Computed values

Experiment gives CrB2 (P6/mmm) a volume of 7.82 Å³/atom (diffraction). At the PBEsol level, CrB2 in Cmmm (spins 90° spiral) shows a volume of 7 Å³ per atom.
According to r2SCAN, Fe2Co2Pt5Au3 in Cm has a density of states within about 0.4 eV of the Fermi level of 0.596 states/eV per atom, a spin polarisation near the Fermi level of -55.51 % and a largest spin moment on one atom of 3.487 μB.
At the r2SCAN+D3(BJ) level, In2AlTeSe2 in Cm shows a theoretical smallest direct gap of 1.179 eV.
Measurements on unstrained BeO (P63mc) find a band gap of 10.59 eV (ground-state structure, not zinc-blende; at Γ). At the HSE06 level, beta-BeO (-1% [100] uniaxial strain) shows a theoretical band gap of 9.2 eV.
At the WC level, perovskite YRuO3 shows a magnetic moment of 0.2 μB per atom.
According to PET-OMat-S (machine-learned potential), Hg2Cd3Se3Te2 in R3m has a lowest optical phonon at the zone centre (negative if imaginary) of 18.27 cm⁻¹.
According to AM05, Cu2InMnSe4 in I-42m has a theoretical band gap of 0.0 eV.
In experiments on Bi2GeO5 (orthorhombic, Cmc21), the optical gap is 3.35 eV (powder, nanostructure, from absorption edge near 370 nm, nanosheet microflowers, UV-vis diffuse reflectance). According to HSE06, Bi2GeO5 in Cmc2_1 (-1% (100) biaxial strain) has a theoretical band gap of 3.8 eV.